Q: What does HSE06 hybrid DFT give for ScSbO4 (#12) (remark: without LO-TO splitting)?
A: The highest optical phonon frequency at Γ is 876 cm-1.

Task: estimate the r2SCAN meta-GGA result for Ag8InSn3 (Imm2).
Answer: formation energy from the elements 0.04 eV/atom

Task: estimate the DFT-LDA result for LaHfRh2 (P4/mmm).
Answer: electronic DOS in a window of about ±0.2 eV centered on the Fermi energy 0.796 states/eV per atom and average electron speed at the Fermi level 3.314 10⁵ m/s

Task: estimate the WC result for platinum (Pt) (#225) (uniaxially strained by +3% along [001]).
Answer: mean atomic volume 15.2 Å³ per atom
When unstrained Pt (Fm-3m) is measured, the volume is 15.08 Å³/atom (diffraction).

Task: estimate the AM05 result for BaMgO2 (#129) (remark: doubtful).
Answer: mh* (harmonic average over directions) 1.497 m_0

Task: estimate the PET-OMAD-S (machine-learned potential) result for CaMg2Al2Se6 (#1).
Answer: mean atomic volume 27.6 Å³ per atom

Q: What does rev-vdW-DF2 give for Zr2S2SeTe (#156)?
A: The formation energy from the elements is -1.48 eV/atom.

Q: What does HSE06 hybrid DFT give for Ga3AlSeTeS4 (#8)?
A: The computed electronic band gap is 0.52 eV.